[HSE06 hybrid DFT] AuHf2Ta (space group #123) (remark: doubtful: it relaxed to a cell whose proportions differ from the given one's by over 8%): theoretical bandgap = 0.00 eV
[DFT-LDA] InPSc2 (space group #12): theoretical bandgap = 0.00 eV
[HSE06+D3(BJ)] MoNbS8Ta2 (space group #25): lowest ω_opt(Γ) (< 0 if imaginary) = 28.05 cm^-1
[PBEsol+SOC] ZrCu2Zn (space group Fm-3m): lowest ω_opt(Γ) (< 0 if imaginary) = 139.4 cm^-1
[HSE06 hybrid DFT] LiZn3Zr4 (space group #123): density of states within about 0.2 eV of the Fermi energy = 0.542 states/eV per atom
[r2SCAN meta-GGA] LiTiRhPb (space group F-43m), -0.5% uniaxial strain along [001] (remark: without LO-TO splitting): top zone-centre optical mode = 381 cm^-1
[M11-L] AlSiY (space group #109): density of states within about 0.2 eV of the Fermi energy = 0.186 states/eV per atom
[rVV10] Se3Zr (space group #11): volume per atom = 24.8 Å³/atom [expt.: volume = 23.74 Å³/atom (diffraction)]
[HSEsol] CoRhSi4 (space group #123) (remark: doubtful: it includes the strain energy of another functional's geometry): CoSi2–RhSi2 mixing energy (Fm-3m endmembers as reference) = -15.47 meV per atom
[DFT (PBEsol)] LiSn3Ti6Zn2 (space group #12): longitudinal sound speed in the polycrystalline material = 5.414 km/s, polycrystalline shear wave velocity = 3.040 km/s, Debye temperature from elastic wave velocities = 394.0 K
[r2SCAN meta-GGA] CdCsO4RbZr (space group #82): one-third of the trace of the high-frequency dielectric tensor = 3.158, orientationally averaged refractive index in the long-wavelength limit = 1.777, birefringence Δn (n_e − n_o) = -0.034
[N12-SX] zinc-blende ZnSe (space group F-43m), at 2 GPa: theoretical bandgap = 2.61 eV [expt.: ZnSe (F-43m): band gap = 2.7 eV (p-type)]
[DFT (PBEsol)] In2BiSbS6 (space group Pmn21): lowest ω_opt(Γ) (< 0 if imaginary) = 21.28 cm^-1
[r2SCAN meta-GGA] thortveitite (O7Sc2Si2) (space group #12), ε_biax = -1.2% in the (001) plane: volume per atom = 11.4 Å³/atom [expt.: unstrained O7Sc2Si2 (C2/m): volume = 11.47 Å³/atom (diffraction)]
[DFT (PBEsol)] NbRu4V7 (space group #8): longitudinal sound speed in the polycrystalline material = 6.687 km/s, polycrystalline shear wave velocity = 3.503 km/s, Debye temperature from elastic wave velocities = 491.2 K
[HSE06 hybrid DFT] Ba2SrPbPt2O6 (space group Cm), -0.8% biaxial strain in the (010) plane: lowest ω_opt(Γ) (< 0 if imaginary) = 22.68 cm^-1
[DFT-LDA] Ga2LaNi2 (space group #139) (remark: doubtful: it includes the strain energy of another functional's geometry): E_f = -0.52 eV atom⁻¹
[HISS] Pd3Ta2Zn6Zr (space group #44): density of states within about 0.4 eV of the Fermi energy = 0.233 states/eV per atom
[r2SCAN meta-GGA] MgIrNi2C (space group P4/mmm): volume per atom = 11.8 Å³/atom
[DD-PBE0] AsBrSe (space group #186): theoretical bandgap = 1.36 eV
[HSE06+BSE] Sr2Sc3InO8 (space group Cm), +2.25% biaxial strain in the (100) plane: E_b (lowest direct exciton) = 0.546 eV, n(589 nm) with excitonic effects = 2.127
[DFT (PBEsol)] GaLiPtZr (space group #216): volume per atom = 15.4 Å³/atom
[PET-OMat-S (machine-learned potential)] Al2Au2MgNiZr3 (space group #38): bulk modulus K = 116 GPa
[DFT (PBEsol)] InNY3 (space group #221), ε_biax = +2.25% in the (001) plane: density of states within about 0.2 eV of the Fermi energy = 0.402 states/eV per atom, direction-averaged ω_p = 3.070 eV, Drude plasma frequency for light polarized in the basal plane = 3.110 eV, c-axis unscreened plasma energy = 2.987 eV, ⟨ρλ⟩ (orientational average) = 23.24 10⁻¹⁶ Ω m², ab-plane ρ × λ = 22.62 10⁻¹⁶ Ω m²
[revTPSS] FeMgPt2 (space group #123): density of states within about 0.2 eV of the Fermi energy = 0.485 states/eV per atom, avg. Fermi velocity v_F = 5.395 10⁵ m/s, spin polarisation near the Fermi level = -44.86 %, maximum local spin moment = 3.074 Bohr magnetons
[AM05] NbV2C2 (space group R-3m): theoretical bandgap = 0.00 eV
[HSE06 hybrid DFT] Al3CuY2 (space group #156): E_f = -0.52 eV atom⁻¹
[r²SCAN+D3(BJ)] YHBr2 (space group P63/mmc): volume per atom = 22.1 Å³/atom
[PET-MAD-S 1.6 (machine-learned potential)] HfSi2V2Zr (space group #107): bulk modulus K = 143 GPa
[DFT (PBEsol)] HfZr4 (space group #71), ε_biax = -1% in the (010) plane: density of states within about 0.2 eV of the Fermi energy = 0.919 states/eV per atom, E_strain = 2.773 meV per atom, half-trace of the in-plane stress tensor (compression negative) = -2.065 GPa
[LAK] Br6Ge2Pb (space group #12): hole effective mass (harmonic mean over directions) = 5.553 m_0
[r2SCAN meta-GGA] Cd3S5Zn2 (space group #119): lowest ω_opt(Γ) (< 0 if imaginary) = 43.73 cm^-1, κ_l,avg (300 K) = 9.699 W/(m K), phonon thermal conductivity κ_ph in the plane normal to c at room temperature = 10.73 W/(m K), isotopically pure lattice thermal conductivity κ_pure at room temperature, averaged over x, y and z = 10.16 W/(m K)